First-principles data

Sn3Rh3Zr3Li2Na [Imm2, orthorhombic], 3 GPa / HSE06 / calculated smallest direct gap 1.821 eV
marcasite-type osmium diphosphide / LAK / volume 15.0 Å³ per atom [measured: volume = 14.45 Å³/atom (120 K, diffraction)]
Sc3C2 [R-3c] / HSE06 / volume 15.2 Å³ per atom
BaPdCuSi [R3m] / MS-B86bl / volume 22.3 Å³ per atom
Bi4Zn4CaSr [C2/m, monoclinic] / r²SCAN / volume 28.3 Å³ per atom
RhSrKH6 [F-43m, cubic] / r2SCAN+D3(BJ)-ATM / mean electron effective mass 0.59 electron masses
CsRb2TeH [P4/mmm, tetragonal] / PET-OMat-S (machine-learned potential) (remark: without LO-TO splitting) / highest zone-center phonon frequency 629 cm⁻¹
TaWMoN3 [R3] / r²SCAN (remark: without LO-TO splitting) / highest zone-center phonon frequency 558 cm⁻¹
C2BrNO [P-1, triclinic], 3 GPa / SG4 / calculated smallest direct gap 2.538 eV
SnIn4O8 [C2/m, monoclinic], ε_[001] = -1.6%, uniaxial / r²SCAN / longest distance from Sn to its first shell of neighbours 2.129 Å / mean transverse strain 0.866 %
Sn6O [P-31m, trigonal] / GFN1-xTB (tight binding) (remark: without LO-TO splitting) / highest zone-center phonon frequency 355 cm⁻¹
In4AlGaP2As4 [Cm], +0.75% biaxial strain in the (001) plane / PET-MAD-S 1.6+D3(BJ) (machine-learned potential) / energy relative to the unstrained cell 1.162 meV/atom / mean in-plane stress, positive in tension 0.978 GPa
BaCs2H4 [I4/mmm, tetragonal] / WC / volume 28.6 Å³ per atom
AgMgCsSe2 [Cmme, orthorhombic] / mBJ / mean electron effective mass 0.45 electron masses
SnZrS2Te2 [P3m1, trigonal] / rVV10 / density of states within about 0.2 eV of the Fermi level 0.281 states/eV per atom
TlFrIBr [P2/m, monoclinic] / PET-MAD-S 1.6 (machine-learned potential) (remark: doubtful: it relaxed to a cell whose proportions differ from the given one's by over 8%) / volume 47.7 Å³ per atom
AlPt3 [Fm-3m, cubic] / optPBE-vdW / calculated band gap 0.00 eV
Pt6MgAl [Fm-3m] / r2SCAN+D3(BJ)-ATM+SOC / density of states within about 0.2 eV of the Fermi level 0.674 states/eV per atom
Ag3SrSi2 [P6/mmm, hexagonal] / vdW-DF2 / lowest optical phonon at the zone centre (negative if imaginary) 36.50 cm⁻¹
CoSrF6 [R-3m, rhombohedral] / HSE06 (remark: doubtful: a missing or small moment may come from starting with too little spin, or none) / largest spin moment on one atom 0.982 μB
Si5C [P3m1, trigonal], under biaxial strain of +1.6% in the (0001) plane / MACE-MPA-0 (machine-learned potential) / volume 17.4 Å³ per atom
CoMgGe [P4/nmm, tetragonal], (001) biaxial strain, ε_∥ = +1.5%, ε_⊥ = 0 / r²SCAN / density of states within about 0.2 eV of the Fermi level 0.558 states/eV per atom / energy relative to the unstrained cell 5.375 meV/atom / mean in-plane stress, positive in tension 3.470 GPa
blue gold (In2Au) / BEEF-vdW / volume 26.3 Å³ per atom [measured: volume = 22.91 Å³/atom (diffraction)]
CaSc2ZrO6 [R3], +1.2% shear strain between [11-20] and [0001] / PBEsol / lowest optical phonon at the zone centre (negative if imaginary) 172.2 cm⁻¹ / mean electronic relative permittivity 4.558 / long-wavelength refractive index (mean over directions) 2.135
AuKSe2 [P4/mbm, tetragonal] / BEEF-vdW / lowest optical phonon at the zone centre (negative if imaginary) 17.94 cm⁻¹
cadmium thioindate [I-42m, tetragonal] / TM / volume 25.0 Å³ per atom [measured: CdIn2S4 (Fd-3m): volume = 22.48 Å³/atom (diffraction)]
zirconium(IV) telluride [Fd-3m, cubic] / MACE-MPA-0 (machine-learned potential) / volume 33.1 Å³ per atom
Ga3Al2P2Bi3 [R3m, rhombohedral], at the lattice parameters of Ga3Al2P2Sb3 / r²SCAN / mean distance to the nearest neighbour 2.472 Å / mean distance from the Bi site to its 4 nearest neighbours 2.628 Å
GaInB3N5 [Cm, monoclinic] / HSE06 (remark: doubtful: it includes the strain energy of another functional's geometry) / formation energy -0.44 eV per atom
Ge2NiCl6 [P-3, trigonal] / HSE06 / net magnetic moment 0.22 μB per atom
Ag3HF2 [P-3m1, trigonal] / PBEsol (remark: without LO-TO splitting) / highest zone-center phonon frequency 477 cm⁻¹
Al3Ga5Sb8 [P3m1, trigonal] / PBEsol (remark: doubtful: the gap is so narrow that the bands may be inverted) / mean electron effective mass 0.05 electron masses